Task: estimate the rev-vdW-DF2 result for GeBr2 (space group #164).
Answer: G_VRH 9.92 GPa, E_VRH 25.28 GPa, single-crystal elastic constant C11 44.14 GPa, single-crystal elastic constant C12 12.66 GPa and single-crystal elastic constant C13 9.98 GPa

Q: What does DFT-PBEsol give for the Ni-Au-Cu-In compound Ni2AuCuIn2 (space group #187)?
A: The mean density of states in a window of roughly ±0.2 eV centred on EF is 0.505 states/eV per atom.

Task: estimate the PET-OMat-S (machine-learned potential) result for Ni4AuAgIn6 (space group P2/m) (remark: without LO-TO splitting).
Answer: highest-frequency Γ mode without LO–TO splitting 230 1/cm

Task: estimate the HLE16 result for barium nickel oxide (Ba3NiO4) (space group #167) (+0.5% biaxial strain parallel to (0001)).
Answer: net magnetic moment μ 0.2 μ_B/atom

Task: estimate the AM05 result for ScAu3O6 (space group P-1).
Answer: CBM effective mass 1.73 m_e

Task: estimate the r2SCAN+rVV10 result for C6Al2Cl10N2S4 (space group #2) (at 4.5 GPa) (remark: doubtful: the cell isn't fully relaxed).
Answer: reciprocal of the direction-averaged inverse hole effective mass 4.213 m_e

Task: estimate the DFT-r2SCAN result for magnesium hafnium nitride (MgHf3N4) (space group #139) (+0.75% [001] uniaxial strain).
Answer: unit-cell edge length a 4.458 Å, unit-cell edge length c 9.042 Å, density ρ 11.38 g/cm³, avg. NN distance rNN 2.229 Å, minimum first-shell coordination distance d_min of Mg 2.229 Å and longest Mg bond length in the first coordination shell 2.238 Å

Task: estimate the HSE06+D3(BJ) result for tantalum palladium sulfide (Ta2PdS6) (space group #12) (remark: doubtful).
Answer: calculated band gap 0.4 eV
In the lab, Ta2PdS6 (C2/m) shows a band gap of 0.82 eV (nanostructure, 3 layers).